DFT results

With DFT-r2SCAN, we obtain for rhodium germanide (P63/mmc, #194) an average volume per atom of 16 Å3/atom. In experiments on RhGe (Pnma), the volume is 15.01 Å³/atom (diffraction). Calculations on Cd3Si13P12Cl10 (P3) with r2SCAN+rVV10 yield a ΔEf of -0.6 eV atom⁻¹.